First-principles data

Hf3SnSe8 (space group P-3m1); PBE+D3(BJ); a-axis length 7.532 Å; c-axis lattice parameter 6.056 Å; density 7.176 g/cm3; mean NN distance 2.680 Å; mean interlayer spacing ⟨d⟩ 6.056 Å
Mo2SBr2 (space group Cmcm); r2SCAN+D3(BJ); a-axis length 17.40 Å; lattice parameter b 6.614 Å; c-axis lattice parameter 11.97 Å [experimental value: a = 17.27, b = 6.58, c = 11.9 Å (single crystal, 297 K, single-crystal X-ray diffraction, on the paper's own axes)]
InGaSb2 (space group Cm), under +2% of biaxial strain in the (11-20) plane ({110} on the underlying cubic axes); PBEsol; a-axis length 7.889 Å; lattice parameter b 4.409 Å; c-axis lattice parameter 7.911 Å
GaAl2P3 (space group P1); PBE; a-axis length 3.888 Å; lattice parameter b 6.389 Å; c-axis lattice parameter 10.28 Å
MgZn2O3 (space group P63mc); PBEsol; a-axis length 3.256 Å; c-axis lattice parameter 15.50 Å
ordered Ga0.4Al0.6Sb (space group Imm2); r²SCAN; a-axis length 4.363 Å; lattice parameter b 21.80 Å; c-axis lattice parameter 6.158 Å; density 4.702 g/cm3; mean NN distance 2.664 Å; shortest interatomic distance d_min 2.657 Å
ordered Sb2Se1.5Te1.5 (space group C2/m); r2SCAN+rVV10; a-axis length 20.21 Å; lattice parameter b 4.158 Å; c-axis lattice parameter 7.198 Å; angle between the a and c axes of the conventional cell 96.37 °
hexagonal diamond Si (space group P63/mmc); PBE; a-axis length 3.850 Å; c-axis lattice parameter 6.363 Å [experimental value: a = 3.8, c = 6.28 Å (δ, hP4, metastable, decompressed from β-Si)]
ordered Sn0.2Si0.8C (space group R3m), Al_{Si} (site 4 of 4), 1/16 substitution; PBEsol; a-axis length 3.177 Å; c-axis lattice parameter 39.39 Å; mean distance between the dopant and its 4 nearest neighbours 1.987 Å; change in cell volume per atom 0.656 %
ScTi2TaO8 (space group I-4); PBE; a-axis length 4.925 Å; c-axis lattice parameter 10.47 Å; density 5.882 g/cm3; mean NN distance 1.899 Å; mean bond length at the Ti site for 4-fold coordination 1.860 Å
rock-salt CdO, P_{O}, 1/16 substitution; PBE; a-axis length 4.835 Å; mean distance between the dopant and its 6 nearest neighbours 2.554 Å; change in cell volume per atom 3.308 %
VSn2SSe5, sheet; PBE; a-axis length 6.539 Å; lattice parameter b 11.39 Å; mean NN distance 2.519 Å; height difference Δz between the highest and lowest atoms 3.040 Å; mean bond length at the V site for 6-fold coordination 2.507 Å